DFT results

Task: estimate the DFT (r2SCAN) result for SrCaTa2O6 (space group Imm2).
Answer: crystallographic density D$_x$ 7.614 g/cm^3, avg. NN distance r$_{NN}$ 2.120 Å, unit-cell edge length a 5.654 Å, cell parameter along the b axis 7.949 Å, unit-cell parameter c 5.683 Å and mean bond length between the Ta site and its 6 nearest neighbours 2.025 Å

Q: What does DFT (PBEsol) give for rhombohedral Mg$_4$Cd$_3$S$_4$Se$_3$ (space group R3m)?
A: The crystallographic density D$_x$ is 3.799 g/cm^3, the avg. NN distance r$_{NN}$ is 2.494 Å, the unit-cell edge length a is 4.136 Å, the unit-cell parameter c is 70.78 Å and the mean bond length between the Mg site and its 4 nearest neighbours is 2.509 Å.

Q: What does DFT (r2SCAN) give for Zn3GaPAs2 (space group P-6m2)?
A: The crystallographic density D$_x$ is 5.327 g/cm^3, the avg. NN distance r$_{NN}$ is 2.455 Å, the unit-cell edge length a is 3.899 Å, the unit-cell parameter c is 10.58 Å and the mean bond length between the Ga site and its 6 nearest neighbours is 2.855 Å.

Q: What does DFT-LDA give for cubic AlW$_2$Ti (space group Fm$\bar{3}$m)?
A: The crystallographic density D$_x$ is 12.30 g/cm^3, the avg. NN distance r$_{NN}$ is 2.687 Å, the unit-cell edge length a is 6.205 Å and the mean bond length between the W site and its 8 nearest neighbours is 2.687 Å.

As measured, FeCo (Pm-3m) has a density of 8.2 g/cm³ (wairauite) and a = 2.85 Å (B2, 298 K).
Task: estimate the DFT (PBEsol) result for B2 FeCo (space group Pm$\bar{3}$m).
Answer: crystallographic density D$_x$ 8.694 g/cm^3, avg. NN distance r$_{NN}$ 2.424 Å, unit-cell edge length a 2.799 Å and mean bond length between the Co site and its 12 nearest neighbours 2.549 Å

In the lab, Ge3N4 (P63/m) shows a = 8.032, c = 3.078 Å (β). In the lab, Ge3N4 (rhombohedral, R-3) shows a density of 5.25 g/cm³ (pycnometry).
Task: estimate the DFT (r2SCAN) result for beta-germanium nitride (space group P6$_3$/m).
Answer: crystallographic density D$_x$ 5.254 g/cm^3, avg. NN distance r$_{NN}$ 1.836 Å, unit-cell edge length a 8.052 Å, unit-cell parameter c 3.084 Å and minimum pair distance r$_{min}$ around Ge sites 1.834 Å

Q: What does DFT (PBE) give for orthorhombic Al$_3$YN$_4$ (space group Cmmm)?
A: The crystallographic density D$_x$ is 4.626 g/cm^3, the avg. NN distance r$_{NN}$ is 2.093 Å, the unit-cell edge length a is 6.141 Å, the cell parameter along the b axis is 8.572 Å, the unit-cell parameter c is 3.081 Å and the mean bond length between the Al site and its 6 nearest neighbours is 2.129 Å.

Experiment gives TiPtSi (Pnma) a = 6.335, b = 3.801, c = 7.336 Å (powder XRD, on the paper's own axes).
Q: What does DFT (PBEsol) give for TiPtSi (space group Pnma)?
A: The crystallographic density D$_x$ is 10.32 g/cm^3, the avg. NN distance r$_{NN}$ is 2.463 Å, the unit-cell edge length a is 6.303 Å, the cell parameter along the b axis is 3.778 Å, the unit-cell parameter c is 7.327 Å and the mean bond length between the Ti site and its 15 nearest neighbours is 2.934 Å.